Computed values

According to PBE, a neutral Ge vacancy in GeSi2O6 [C2] (36-atom cell, from the pure elements) (remark: doubtful: it includes the strain energy of another functional's geometry) has an E_f of 12.31 eV.
According to PET-OMat-S (machine-learned potential), Zn substituting for Ga in GaAlNP [R3m] (1 in 7) has a ΔE_sub of 0.41 eV.
According to HSE06@PBE, an ordered Al0.5In0.5N(11-20) slab [R3m, #160] (8.2 Å thin film) has a computed band gap of 1.88 eV. As measured, Al0.5In0.5N (alloy, wurtzite, P63mc) has an optical gap of 2.56 eV (film, sputtered on sapphire, degenerate n-type 10^20-10^21 cm-3, Burstein-Moss shifted).
At the PBEsol level, δ′-NbN [P63/mmc] shows a DOS near EF (about ±0.2 eV) of 0.210 states/eV per atom and a mean carrier speed at the Fermi energy of 4.531 10⁵ m/s.
According to PBEsol, a potassium hexafluorotitanate(10-10) slab [P-3m1, #164] (14.8 Å thin film) has a surface energy per unit area of 0.19 J/m^2.
According to GFN1-xTB (tight binding), a neutral W vacancy (site 2 of 3) in NbW3S4Se4 [P3m1] (36-atom cell) has a DOS near EF (about ±0.4 eV) of 0.464 states/eV per atom.
According to r²SCAN, an YLa(11-20) slab [R3m, #160] (7.4 Å thin film) has a surface energy per unit area of 0.93 J/m^2.
At the PBEsol level, a 2D form of Si5C3 shows an ionization potential of 4.91 eV.
At the PBEsol+D3 level, an ordered Mg0.5Zn0.5O(11-20) slab [R3m, #160] (6.5 Å thin film) shows a computed minimum direct band gap of 2.098 eV. Measurements on Mg0.5Zn0.5O (alloy, P63mc) find a band gap of 4.5 eV (film).
At the r²SCAN level, an InBPAs(11-20) slab [P3m1, #156] (7.4 Å thin film) (remark: doubtful: it includes the strain energy of another functional's geometry) shows a surface energy per unit area of 0.26 J/m^2.
According to PET-OMAD-S+D3(BJ) (machine-learned potential), a 2D form of SnSSe [P21/m, #11] (2-layer-thick film) has an energy of cleavage of 0.56 J/m^2.
According to PET-OMAD-S (machine-learned potential), a ReMo2(100) slab [Fmmm, #69] (7.8 Å thin film) has a surface energy per unit area of 3.49 J/m^2.